Ge₂SbGaSe₅ (P3m1, trigonal)
functional: HSE06
theoretical VBM–CBM gap: 0.26 eV

Ge₂SbBiSe₅ (P3m1, trigonal)
functional: HSE06@PBE
theoretical VBM–CBM gap: 0.51 eV

Hf₂ZrTiO₈ (P2/m, monoclinic), uniaxially strained by +0.5% along [001]
functional: HSE06
theoretical VBM–CBM gap: 3.90 eV

YNbSe₂Te₂ (P-6m2, hexagonal), under an applied pressure of 6 GPa
functional: LDA
theoretical VBM–CBM gap: 0.00 eV

titanium orthosilicate (P2, monoclinic)
functional: RPBE
theoretical VBM–CBM gap: 4.07 eV

MoSO₆ (Pmn2₁, orthorhombic), under an applied pressure of 1.5 GPa
functional: HSE06
remark: doubtful: the gap is so narrow that the bands may be crossed or inverted
theoretical VBM–CBM gap: 0.11 eV

SnGeO₄ (P2/c, monoclinic)
functional: B3LYP
theoretical VBM–CBM gap: 3.82 eV

Ag₂YInSe₄ (I-4, tetragonal)
functional: r2SCAN
theoretical VBM–CBM gap: 1.45 eV

FeNiP₂Br₂ (Pm, monoclinic)
functional: r2SCAN
remark: doubtful: it relaxed to a cell whose proportions differ from the given one's by over 8%
theoretical VBM–CBM gap: 0.00 eV

GdFe₂ (F-43m, cubic)
functional: LDA
remark: doubtful
theoretical VBM–CBM gap: 0.00 eV

hafnium orthosilicate (P-3m1, trigonal), under an applied pressure of 0.5 GPa
functional: HSE06@PBE
theoretical VBM–CBM gap: 5.45 eV
measured: HfSiO4 (amorphous) at ambient pressure: band gap 6.0 eV

Ge₂HfTiO₆ (Fm-3m, cubic), in the Sn₂HfTiO₆ lattice
functional: r2SCAN
theoretical VBM–CBM gap: 1.94 eV

Nb₆CN₂ (P312, trigonal)
functional: PBEsol
theoretical VBM–CBM gap: 0.00 eV

Mg₂SnGeN₄ (Pc, monoclinic), +1.5% biaxial strain parallel to (100)
functional: PBEsol+D3
theoretical VBM–CBM gap: 1.52 eV

CuC₅N₃H₄S (P2₁, monoclinic), +1% biaxial strain parallel to (001), zero out-of-plane strain
functional: r2SCAN+D3(BJ)
theoretical VBM–CBM gap: 1.47 eV

CdHg2SeTe2 (P3m1)
functional: r2SCAN
theoretical VBM–CBM gap: 0.00 eV

Al2TeSe, sheet
functional: HSE06
theoretical VBM–CBM gap: 2.38 eV

MoTe2, sheet
functional: PBEsol
theoretical VBM–CBM gap: 1.08 eV

B20 iron monosilicide
functional: r2SCANh
remark: doubtful: the step to a band edge, which was taken from another method's bands, may not hold here
theoretical VBM–CBM gap: 1.04 eV
measured: band gap 0.05 eV (B20, at low temperature, approximate)

ZnHgS₂ (P-4m2, tetragonal), uniaxially strained by +0.75% along [100]
functional: HSE06
theoretical VBM–CBM gap: 1.63 eV

Si₇C₆Ge (Cm, monoclinic)
functional: PBEsol
theoretical VBM–CBM gap: 0.00 eV

Al2SeS (P-6m2), -2.25% biaxial strain in the (0001) plane, other dimensions held
functional: GW (G0W0@PBE)
theoretical VBM–CBM gap: 2.13 eV

Nb2WMoS8 (P-6m2), -0.5% uniaxial strain along [11-20]
functional: GFN1-xTB (tight binding)
remark: doubtful: it relaxed to a cell whose proportions differ from the given one's by over 8%
theoretical VBM–CBM gap: 0.00 eV

orthorhombic indium(II) sulfide, +4.5% [100]/[001] shear strain
functional: LDA
theoretical VBM–CBM gap: 0.73 eV
measured: unstrained InS (Pnnm): band gap 1.9 eV (single crystal, 300 K, optical measurements)